Calculated properties

Sc5Ge3 (P63/mcm) was studied in revPBE, where its formation energy equals -0.82 eV per atom.
BiTaO4 (Pnna) was studied in r2SCAN meta-GGA, where its formation energy equals -2.43 eV per atom.
calomel (HgCl) was studied in DFT (PBE), where its formation energy equals -0.59 eV per atom. As measured, it has a formation enthalpy of -265.22 kJ/mol for Hg2Cl2 (298 K).
Within HSEsol, EuAuSb (P63/mmc) is found to have a formation energy of -0.99 eV per atom.
Within r2SCAN meta-GGA, orthorhombic Ca2Ge is found to have a formation energy of -0.73 eV per atom.
Within HSEsol, RbPb2Cl5 (P21/c) is found to have a formation energy of -1.48 eV per atom.
Within SCAN, Tb4GaSbS9 (Aea2) is found to have a formation energy of -1.78 eV per atom.
Within revTPSS, K3Mo10O30 (C2/m) is found to have a formation energy of -1.95 eV per atom.
rutile SnO2 (P42/mnm) was studied in HSE06+D3, where its formation energy equals -1.80 eV per atom. When it is measured, the formation enthalpy is -581 kJ/mol (cassiterite, 298 K).
Within BEEF-vdW, with its ensemble's spread, rhodochrosite (MnCO3) is found to have a formation energy of -1.52 eV per atom. Measurements on it find a formation enthalpy of -892 kJ/mol (298.15 K, Holland-Powell assessment of calorimetry and phase equilibria).
Within HSEsol, Heusler Rh2MnSn is found to have a formation energy of -0.83 eV per atom.
antifluorite Mg2Ge was studied in BEEF-vdW, with its ensemble's spread, where its formation energy equals -0.24 eV per atom. Experiment gives Mg2Ge (Fm-3m) a formation enthalpy of -0.355 eV/atom (least negative of the published measurements).